First-principles data

cubic Au3Cd in Pm-3m was studied in PET-MAD-S 1.6 (machine-learned potential), where its mean atomic volume equals 18.2 Å3/atom. As measured, Au3Cd (P4/mmm) has a volume of 17.46 Å³/atom (diffraction).

The (1 1 0) surface plane of monoclinic ordered Ge0.875Si0.125 in C2/m (13.0 Å thick hydrogen-passivated film) was studied in PBEsol, where its calculated band gap equals 0.49 eV.

An atomically thin sheet of GeSe (germanium selenide) was studied in PBEsol+SOC, where its CBM depth below vacuum equals 3.53 eV.

Within PET-OMat-S (machine-learned potential), the (0 0 1) surface plane of monoclinic CoNiAl2 in P21 (film 9.1 angstroms in thickness) is found to have a surface energy γ of 2.46 J/m².

A neutral vacant Si site (site 4 of 4) in monoclinic TiTaSi4 in P21/m (periodic cell with 24 atoms) was studied in r²SCAN, where its mean radial shift ⟨Δr⟩ of the defect's first neighbours (negative if inward) equals -0.019 Å and its maximum host-atom displacement equals 0.127 Å.

The (0 0 1) surface plane of B20 PtAl (film 9.8 angstroms in thickness) was studied in PW91, where its electron work function equals 4.43 eV.

Li2CdGeS4 in Pmn21 was studied in PBE, where its conduction-band effective mass equals 0.28 mₑ.

A C-on-N substitution (site 2 of 2) in β-tin nitride in P63/m (1 out of 16) was studied in MACE-MPA-0 (machine-learned potential), where its energy of substitution equals 1.98 eV.